Calculated properties

[r2SCAN+D3(BJ)] MgO4Y2 (Cmcm): maximum zone-centre phonon frequency ω_max of the modelled cell = 597.5 cm⁻¹
[GGA-PBEsol] Au5Ag (Cmmm), -0.5% uniaxial strain along [010]: lowest optical phonon frequency at Γ (imaginary shown as negative) = 69.03 cm⁻¹
[r²SCAN] Ba2Cu2SSeTe (Cm): E_f = -1.35 eV per atom
[r2SCAN+D3(BJ)] HfSTe (P3m1): lowest optical phonon frequency at Γ (imaginary shown as negative) = 18.05 cm⁻¹
[PET-MAD-S 1.6 (machine-learned potential)] AsGa2In2Sb3 (P3m1), under biaxial strain of -3% in the (0001) plane: V/N = 29.1 Å³ per atom
[SCAN+rVV10] B2CdO6Sr2 (C2/m): effective mass of electrons = 0.46 m_e
[HSE] Ta2N (P63/mmc), on the lattice of Re2N: density of states N(E) averaged over approximately E_F ± 0.2 eV = 0.338 states/eV per atom
[r²SCAN] rutile SnO2 (P42/mnm), +0.8% uniaxial strain along [110]: V/N = 12.2 Å³ per atom [observed: unstrained SnO2 (P42/mnm): volume = 11.91 Å³/atom (diffraction)]
[HSE] Au9NiPt2 (C2/m): theoretical energy band gap = 0.00 eV
[PET-OMAD-S (machine-learned potential)] MgAgCu2 (I-4m2): E_f = -0.04 eV per atom
[GGA-PBEsol] InN4ScY2 (P4/mmm): elastic stiffness coefficient c44 = 123.8 GPa, ν_VRH = 0.221, polycrystalline longitudinal elastic wave velocity v_l = 7.391 km/s, transverse sound velocity v_t of the polycrystalline aggregate = 4.423 km/s, θ_D from elastic constants = 616.5 K
[HSE] strontium disulfide (SrS2) (Immm) (remark: without LO-TO splitting): highest-frequency Γ mode without LO–TO splitting = 501 cm⁻¹ [observed: SrS2 (C2/c): highest zone-centre phonon = 474 cm⁻¹ (nanostructure, Raman)]
[MACE-MPA-0 (machine-learned potential)] BiFeLa3 (R3m), under biaxial strain of -1% in the (0001) plane: V/N = 29.5 Å³ per atom
[HSE] AsGaNa (C2/m), at 6 GPa: theoretical direct gap E_g,dir = 1.420 eV
[BEEF-vdW] Li2Ti (P6/mmm): density of states N(E) averaged over approximately E_F ± 0.2 eV = 0.937 states/eV per atom, average Fermi velocity = 3.122 10⁵ m/s, polycrystalline shear modulus in the Voigt-Reuss-Hill approximation = 17.39 GPa, Hill-averaged Young's modulus = 45.10 GPa, elastic stiffness coefficient c11 = 59.51 GPa, elastic stiffness coefficient c12 = 27.16 GPa
[r²SCAN] Pd2Al (C2/m): average Pd-site bond length (12 nearest neighbors) = 2.808 Å
[HSE] LaYO3 (P3m1), 1 + 1 superlattice: theoretical energy band gap = 5.55 eV
[GFN1-xTB (tight binding)] As2Ga3P2Sb (P3m1), at 4 GPa (remark: without LO-TO splitting): highest-frequency Γ mode without LO–TO splitting = 361 cm⁻¹
[r²SCAN] CN2TaZr2 (I4mm): ρλ along the c-axis = 24.32 10⁻¹⁶ Ω m²
[N12] CdHg2S2SeTeZn (Pm): polycrystalline shear modulus in the Voigt-Reuss-Hill approximation = 17.05 GPa, Hill-averaged Young's modulus = 45.96 GPa, maximum zone-centre phonon frequency ω_max of the modelled cell = 269.6 cm⁻¹, Cd2Hg2SeS2Te–Zn2Hg2SeS2Te mixing energy (Pm endmembers as reference) = 2.306 meV/atom, ν_VRH = 0.348, polycrystalline longitudinal elastic wave velocity v_l = 3.339 km/s
[PET-MAD-S 1.6 (machine-learned potential)] Al3As7Ga2Sb2 (R3m): E_f = -0.23 eV per atom
[BEEF-vdW] Al4PtRh3 (P4/mmm): density of states N(E) averaged over approximately E_F ± 0.2 eV = 0.460 states/eV per atom
[SevenNet-l3i5 (machine-learned potential)] Co4FeMn (P3m1): elastic stiffness coefficient c44 = 98.34 GPa, ν_VRH = 0.225, polycrystalline longitudinal elastic wave velocity v_l = 5.599 km/s, transverse sound velocity v_t of the polycrystalline aggregate = 3.335 km/s, θ_D from elastic constants = 501.9 K
[r2SCAN-L] ZrCuAg2 (I-4m2): V/N = 17.3 Å³ per atom
[PET-OMAD-S (machine-learned potential)] CZr5 (R-3m): polycrystalline shear modulus in the Voigt-Reuss-Hill approximation = 17.49 GPa, Hill-averaged Young's modulus = 49.28 GPa, elastic stiffness coefficient c11 = 155.4 GPa, elastic stiffness coefficient c12 = 75.01 GPa, elastic stiffness coefficient c13 = 56.77 GPa, elastic stiffness coefficient c33 = 131.8 GPa
[r²SCAN] Al2As4Ca3 (C2/c): V/N = 24.2 Å³ per atom
[GGA-PBEsol] CdF6Tl2Zn (P4/mmm): elastic stiffness coefficient c33 = 118.2 GPa, elastic stiffness coefficient c44 = 17.17 GPa, ν_VRH = 0.349, polycrystalline longitudinal elastic wave velocity v_l = 3.711 km/s, transverse sound velocity v_t of the polycrystalline aggregate = 1.785 km/s, θ_D from elastic constants = 239.4 K
[r²SCAN] AgBaGaZn2 (Imm2) (remark: without LO-TO splitting): highest-frequency Γ mode without LO–TO splitting = 170 cm⁻¹
[r2SCAN+D3(BJ)] ZrSiO4 (I41/amd), +1.5% biaxial strain in the (110) plane: static dielectric constant ε_0 = 12.8 [observed: unstrained ZrSiO4 (tetragonal, I41/amd): static permittivity = 12]
[PET-OMat-S (machine-learned potential)] Pt3Sn2S2 (R-3m) (remark: doubtful: the cell is unstable against strain in DFT): elastic stiffness coefficient c44 = 34.65 GPa, ν_VRH = 0.416
[SevenNet-l3i5 (machine-learned potential)] CoMn5Pt2 (I4/mmm): polycrystalline shear modulus in the Voigt-Reuss-Hill approximation = 74.07 GPa, Hill-averaged Young's modulus = 193.8 GPa, maximum zone-centre phonon frequency ω_max of the modelled cell = 234.7 cm⁻¹, Co3Pt–Mn3Pt mixing energy (Pm-3m endmembers as reference) = -30.07 meV/atom, ν_VRH = 0.308, polycrystalline longitudinal elastic wave velocity v_l = 4.708 km/s
[MACE-MPA-0 (machine-learned potential)] Al4GeO8 (C2/m), [100] axis strained uniaxially by +1%: E(ε) − E(0) = 0.446 meV/atom, axial stress under uniaxial loading (tensile positive) = 1.487 GPa